Calculated properties

Mg2CdZnO4 (P4mm) / PBE / hole effective mass m_h* harmonically averaged over directions 0.676 m0
Al4HfZrC5 (R3m), tin replacing aluminum (Sn_Al) (site 1 of 4), 1 in 12 / PET-OMat-S (machine-learned potential) / substitution energy E_sub 2.13 eV
HfGeO4 (I-4m2), (100) surface, 7.7 Å film / SevenNet-0 (machine-learned potential) / surface energy γ 0.75 J m-2
PtCu2 (Immm), Ni substituting for Pt, 11.1% Ni / PBEsol / near-Fermi-level density of states (DOS, window half-width ≈ 0.4 eV) 0.533 states/eV per atom
ordered GeS0.5Se0.5 (Pmc21), ultrathin sheet, 3 layers / r2SCAN (remark: doubtful: it includes the strain energy of another functional's geometry) / cleaving energy 0.22 J m-2
CuCo2S4 (I41/amd), Ag substituting for Cu, 1 in 4 / PBE (remark: doubtful: it includes the strain energy of another functional's geometry) / substitution energy E_sub 0.75 eV
MgZnSe2 (P63mc), (10-10) surface, 3.6 Å film / LDA / conduction band minimum below the vacuum level 3.32 eV
Ge5Si (P21), Mn substituting for Si, 1 in 4 / PET-OMat-S (machine-learned potential) / substitution energy E_sub 1.61 eV
Cr3Si-type Mo3Os / PBEsol / near-Fermi-level density of states (DOS, window half-width ≈ 0.4 eV) 0.957 states/eV per atom
Sn2Si4C3Ge3 (P3m1), neutral Si vacancy (site 2 of 4), 36-atom cell, from the pure elements / PET-OMat-S (machine-learned potential) / formation energy E_f 1.92 eV
ordered Cd0.25Hg0.25Zn0.5S (Cm), neutral mercury on the cadmium site (Hg_Cd), under +1% of biaxial strain in the (10-10) plane, 32-atom cell / RPBE / calculated largest E_g near the Fermi energy 0.839 eV / calculated HOMO-LUMO gap 0.839 eV
InAlO3 (R3c), (11-20)-oriented surface, 10.3 Å film / HSE06@PBE / ionization potential (IP) 7.87 eV
rock-salt zinc oxide, hydrogen replacing oxygen (H_O), 25% H / HSE06+D3(BJ) (remark: doubtful) / M_tot per cell 0.341 μ_B / maximum spin magnetic moment on a single atom 0.041 μ_B
ordered Hg0.125Zn0.875Se0.125S0.875 (Pm) / SevenNet-l3i5 (machine-learned potential) / formation enthalpy -0.70 eV/atom
Ni2GaAs (Pmc21) / PET-OMat-S (machine-learned potential) / compression modulus 125 GPa
GaInO3 (R3), zinc replacing indium (Zn_In) (3-fold site), 25% Zn / PBEsol / a-axis lattice constant 5.296 angstrom / c lattice constant 13.98 angstrom / ⟨d⟩ from the doped site to its 3 NNs 1.968 angstrom / relative change in mean atomic volume -2.128 %
ferroelectric LiTaO3 (R3c), neutral O vacancy, 40-atom cell / r2SCAN / mean outward displacement of first-shell atoms from the defect site 0.024 angstrom / displacement d_max of the most displaced host atom 0.112 angstrom
InSbNi2O6 (R3), titanium replacing indium (Ti_In), 1 in 4 / PBEsol / a-axis lattice constant 5.182 angstrom / c lattice constant 13.98 angstrom / ⟨d⟩ from the doped site to its 6 NNs 2.036 angstrom / relative change in mean atomic volume -0.808 %
WGeSi (I4mm), (100)-oriented surface, 8.1 Å film / LDA / work function 5.06 eV
LiH4N3C3O4 (P-1) / MACE-MPA-0 (machine-learned potential) (remark: doubtful: it includes the strain energy of another functional's geometry) / formation enthalpy -1.02 eV/atom
rhombohedral indium oxide, tin replacing indium (Sn_In), 1 in 16 / r2SCAN / substitution energy E_sub 0.69 eV
AlIn3S6 (R3), neutral H interstitial, 30-atom cell / PBEsol / displacement d_max of the most displaced host atom 0.253 angstrom
Hf3Ge3N8 (R3), neutral vacant nitrogen site (Va_N) (next to 1 Ge and 2 Hf), 28-atom cell / PBEsol / mean outward displacement of first-shell atoms from the defect site -0.162 angstrom / displacement d_max of the most displaced host atom 0.266 angstrom
CuAlHfTiO6 (R3) / PBE / formation enthalpy -2.59 eV/atom
Y2TaNbO7N (P1), far pair / PBE / M_tot per cell 2 μ_B / maximum spin magnetic moment on a single atom 0.495 μ_B
ordered Si0.5Ge0.5O2 (Cmmm), (100)-oriented surface, 9.2 Å film / rigid-ion Morse (force field) / surface energy γ 2.07 J m-2
TaSTe (F-43m) / LDA (remark: doubtful) / near-Fermi-level density of states (DOS, window half-width ≈ 0.4 eV) 0.644 states/eV per atom
YAlGe (Cmcm) / PBEsol / mean atomic volume 19.8 Å³ per atom [experiment: volume 20.31 Å³/atom (diffraction)]
Cu2Ga2S3Se (C2) / PET-OMat-S (machine-learned potential) / G_Hill 33.49 GPa / Hill-averaged Young's modulus 86.78 GPa
ordered Zr0.5Ti0.5Pt3 (P63/mmc), manganese replacing titanium (Mn_Ti), 1 in 4 / PBEsol / a-axis lattice constant 5.582 angstrom / c lattice constant 9.102 angstrom / ⟨d⟩ from the doped site to its 12 NNs 2.803 angstrom / relative change in mean atomic volume -0.094 %
ordered AgIn0.5Ga0.5Te2 (I-4), germanium replacing gallium (Ge_Ga), 1 in 4 / PET-OMat-S (machine-learned potential) / substitution energy E_sub 1.09 eV
ordered Al0.5Ga0.5As (Cm) / PBE+D3(BJ) / mixing energy relative to GaAs and AlAs in the P63mc structure 2.691 meV/atom